First-principles data

| Formula | Space group | Method | Result | experiment |
|---|---|---|---|---|
| Mn3CuAu | I4mm, No. 107 | r2SCAN | root mean square Fermi velocity 5.31 10⁵ m/s | - |
| RbBiO2 | Ima2 | HSE06 | calculated band gap E_g 2.68 eV | - |
| LaBeSi | P-6m2, No. 187 | PBEsol | electron-phonon-coupling-weighted log-average phonon energy 19.0 meV; clean-limit London penetration depth 64 nm; ξ_0 (clean limit) 38 nm; superconducting gap anisotropy on the Fermi surface 37 %; electron–phonon coupling constant times mean square phonon energy 554 meV² | - |
| Cs2Pb2O3 | I213, No. 199 | HSE06 | calculated minimum direct band gap 2.51 eV | - |
| BaCaAs | I4/mmm | PBEsol | phonon-limited resistivity along the most conductive direction at 300 K 37.39 micro-ohm cm; ratio of the resistivity along the least conductive direction to that along the most conductive 19.01; ρ_ph(77 K) from Ziman's resistivity formula 11.11 micro-ohm cm; relative temperature coefficient of the electron-phonon resistivity, d(ln ρ)/dT, at 300 K 0.35 % per K; τ_Drude(300 K) 30.6 fs; ħω_p (PBEsol) 1.71 eV | - |
| TlPb3Se4 | Pm-3m, No. 221 | r2SCAN | ΔH_f -0.58 eV/atom | - |
| MoSe2 | P63/mmc | r2SCAN | electron effective mass m* 0.51 m_0 | MoSe2 (1H monolayer, P63/mmc): electron mass = 0.8 m_e (monolayer, temperature dependence of Shubnikov-de Haas oscillation amplitude) |
| LuCuS2 | Pnma, No. 62 | HSE06 | calculated band gap E_g 2.69 eV | - |
| GaAsP2O8 | C2/c, No. 15 | the static χ⁽²⁾, static, by perturbation theory | largest static nonlinear optical coefficient d for parallel polarisations 0.00 pm/V; powder average of the second-order non-linear coefficient d at zero frequency 0.00 pm/V | - |
| AuAlBr4 | P-42c, No. 112 | r2SCAN | volumetric mass density 4.56 g cm⁻³; formation energy with respect to competing phases 62 meV atom⁻¹; cohesive energy E_c 2.89 eV/atom | - |
| antifluorite Rb2Te | Fm-3m | r2SCAN+rVV10 | electron effective mass m* 0.32 m_0 | - |
| BiHgO2Br | P21/m, No. 11 | r2SCAN+D4, averaged at 300 K | average hole effective mass 1.97 m_0 | - |
| KAlS2 | R-3m | r2SCAN | ΔH_f -1.36 eV/atom | - |
| Nb2SnB | P63/mmc, No. 194 | PET-OMAD, quasi-harmonic to first order (on a structure that the potential relaxed and DFT didn't) | average linear thermal expansion coefficient at 300 K (machine-learning potential) 7.0 ×10⁻⁶ K⁻¹; MLIP-predicted mean CLTE, 300 K to 1000 K 7.7 ×10⁻⁶ K⁻¹; thermodynamic Grüneisen parameter at 300 K computed with a machine-learned interatomic potential 1.39; linear thermal expansion coefficient along the a axis at 300 K from a machine-learning potential 7.3 ×10⁻⁶ K⁻¹; MLIP-predicted axial thermal expansion coefficient α_b at 300 K 7.3 ×10⁻⁶ K⁻¹; thermal expansion coefficient along the c axis at 300 K from a machine-learned potential 6.4 ×10⁻⁶ K⁻¹ | - |
| Na2Nb3O6 | P-62m, No. 189 | r2SCAN | magnetization M 0.00 μ_B/atom | - |
| KAu(IO3)4 | C2, No. 5 | r2SCAN | ε_∞ 4.01; lowest zone-centre optical mode frequency 57 cm^-1; highest optical phonon frequency for q → 0 including the nonanalytic term 826 cm^-1; average frequency of the IR-active modes 112 cm^-1 | - |